DFT results

r²SCAN gives monoclinic Ba1 Ge2 Se4 Sr1 (space group P2/m, no. 10) (lattice fixed to that of BaSrSn2Se4) a ⟨d_NN⟩ of 3.065 Å and an average Ge-site bond length (6 nearest neighbors) of 3.025 Å.
r²SCAN predicts that orthorhombic intermetallic Mn4GaZn (space group Cmmm, no. 65) (lattice fixed to that of Mn4GaAl) has a ⟨d_NN⟩ of 2.384 Å and an average Zn-site bond length (14 nearest neighbors) of 2.640 Å.
LDA predicts that ScAl2B6 (space group P6/mmm) has an average DOS within approximately ±0.2 eV of the Fermi level of 0.181 states/eV per atom.
HSE predicts that triclinic magnesium cadmium zinc sulfide (Mg2Cd2ZnS5) (space group P1, no. 1) (P1 chemical order, 50% hetero-pairs) has a calculated electronic band gap of 3.10 eV.
GGA-PBEsol predicts that tetragonal intermetallic Nb5Cu (space group P4/mmm, no. 123) (remark: without LO-TO splitting) has an ω_max(Γ) of 230 1/cm.
optB88-vdW gives triclinic C18H14O2S2 (space group P-1, no. 2) a volume per atom of 10.0 Å3/atom. Experiment gives C18H14O2S2 (P-1) a volume of 10.94 Å³/atom (293 K, diffraction).
r²SCAN predicts that hexagonal intermetallic Y3PdIn5 (space group P-62m, no. 189) ([1-100] axis strained uniaxially by +1.5%) has an average DOS within approximately ±0.2 eV of the Fermi level of 0.297 states/eV per atom, a strain energy E_s of 1.623 meV per atom and a uniaxial tensile stress (negative in compression) of 1.466 GPa.
PET-OMat-S (machine-learned potential) gives monoclinic Ge1 In1 Sb1 (space group Cm, no. 8) an arithmetic mean of the Voigt and Reuss shear moduli of 15.46 GPa, a Young's modulus (Voigt–Reuss–Hill average) of 41.24 GPa, a Voigt-Reuss-Hill Poisson ratio ν_VRH of 0.334, an isotropic aggregate V_P of 3.058 km/s, a v_t (polycrystal) of 1.526 km/s and an elastic-constant Debye temperature T_D of 172.5 K.